Computed values

[DFT (LDA)] cubic perovskite SrFeO3: net spin moment = 0.64 μ_B/atom [expt.: saturation moment per atom 0.7 μB (in a saturating field, 4 K, pulsed-field magnetization along [111])]
[DFT (PBEsol)] La2NiAg (P4/mmm): lowest optical phonon frequency at Γ (imaginary shown as negative) = 51.21 cm-1
[DFT (PBEsol)] SrAg2GeP (#107): second-order elastic constant C33 = 118.2 GPa, second-order elastic constant C44 = 47.83 GPa, direction-averaged Drude plasma frequency = 4.339 eV, unscreened plasma energy in the basal plane = 4.466 eV, free-carrier plasma energy in the c direction = 4.073 eV, ρ_0λ averaged over transport directions = 21.91 10⁻¹⁶ Ω m²
[DFT (LDA)] LaPdCuZn (#160), -1.2% equibiaxial strain in (11-20): D(E) averaged from about 0.2 eV below to about 0.2 eV above E_F = 0.607 states/eV per atom, Fermi-surface average of v_F = 4.871 10⁵ m/s
[DFT (PBEsol)] K2AgI2Br (#71): formation energy per atom = -1.21 eV per atom
[DFT (PBEsol)] ZrNbSe4 (#119): compression modulus = 62 GPa
[PET-OMAD-S (machine-learned potential)] SrCd3C4N8 (#166): Voigt–Reuss–Hill shear modulus = 23.24 GPa, E_Hill = 63.76 GPa, second-order elastic constant C11 = 103.4 GPa, second-order elastic constant C12 = 50.99 GPa, second-order elastic constant C13 = 68.97 GPa, second-order elastic constant C33 = 217.2 GPa
[DFT (PBEsol)] ScZrF6 (#225): cell volume per atom = 17.3 Å^3/atom
[AM05] V6Mo3MnCr2 (Cmmm), +1.2% uniaxial strain along [010]: calculated bandgap = 0.00 eV
[vdW-DF3-opt2] SrPdP (#194): cell volume per atom = 21.8 Å^3/atom
[AM05] Co2Ga2Ge (P-3m1): cell volume per atom = 13.1 Å^3/atom
[hybrid DFT (HSE06)] Mo3Rh (Pm-3n): calculated bandgap = 0.00 eV
[DFT (PBEsol)] GaAlNP (P3m1) (remark: without LO-TO splitting): highest optical phonon frequency at Γ = 705 cm-1
[DFT (LDA)] Pb3SnSe4 (R-3m), -1% biaxial strain in the (0001) plane: lowest optical phonon frequency at Γ (imaginary shown as negative) = 26.75 cm-1
[DFT (r2SCAN)] FrNa4Br5 (#71): m_e* = 0.35 m0
[DFT (r2SCAN)] ScCuIn (#216): formation energy per atom = -0.34 eV per atom
[DFT (LDA)] Ag2Zn2In2TeSe5 (#1) (remark: doubtful: it includes the strain energy of another functional's geometry): formation energy per atom = -0.39 eV per atom
[vdW-DF3-opt2] CsRbMgSe2 (#119): cell volume per atom = 36.0 Å^3/atom
[MACE-MPA-0 (machine-learned potential)] Co4Pd5 (I4/mmm): compression modulus = 174 GPa
[DFT (LDA)] SrAu2P (#119): D(E) averaged from about 0.2 eV below to about 0.2 eV above E_F = 0.491 states/eV per atom, Fermi-surface average of v_F = 3.937 10⁵ m/s
[DFT (PBEsol)] TiNi5Sb (#123): electrical resistivity at 300 K = 64.4 uOhm cm
[SevenNet-l3i5 (machine-learned potential)] CaRhNiSi2 (I-4m2), -1.2% uniaxial strain along [110]: cell volume per atom = 16.2 Å^3/atom
[hybrid DFT (HSE06)] ZrTiSi (#139), +2.4% (001) biaxial strain, out-of-plane dimension fixed: D(E) averaged from about 0.2 eV below to about 0.2 eV above E_F = 0.779 states/eV per atom, E_strain = 18.70 meV atom⁻¹, mean in-plane stress σ_∥ (positive = tensile) = 6.810 GPa
[DFT (r2SCAN)] ZrFeCo4 (#216): calculated density = 8.315 g/cm³, mean nearest-neighbor separation = 2.515 Å, unit-cell edge length a = 6.737 Å, mean interatomic distance between cobalt and its 6 nearest neighbouring atoms = 2.382 Å, mean interatomic distance between iron and its 6 nearest neighbouring atoms = 2.792 Å
[OFR2] Zr2TaNbO8F2 (#3), +2.25% equibiaxial strain in (001): calculated direct band gap = 3.218 eV
[DFT (r2SCAN)] Cu8PdPt (#83), lattice fixed to that of Ir8PdPt: mean nearest-neighbor separation = 2.699 Å, average distance from the Cu site to its 12 nearest neighbors = 2.727 Å
[WC] SrSbAs (#156): D(E) averaged from about 0.2 eV below to about 0.2 eV above E_F = 0.227 states/eV per atom
[hybrid DFT (HSE06)] W2Pt3 (#139): D(E) averaged from about 0.2 eV below to about 0.2 eV above E_F = 0.577 states/eV per atom
[DFT (r2SCAN)] Ti4Pd3PtGe4 (#215): m_e* = 1.04 m0
[DFT (PBEsol)] TaRhCo (#194), +3% (0001) biaxial strain, out-of-plane dimension fixed: lowest optical phonon frequency at Γ (imaginary shown as negative) = 70.10 cm-1
[DFT (PBEsol)] orthorhombic YInO3, -0.8% equibiaxial strain in (010): static ε_r = 25.9 [expt.: unstrained YInO3 (P63cm): static permittivity 10 (295 K, impedance spectroscopy)]
[DD-RSH-CAM] Cs2Na2TiTe4 (#21): calculated bandgap = 3.01 eV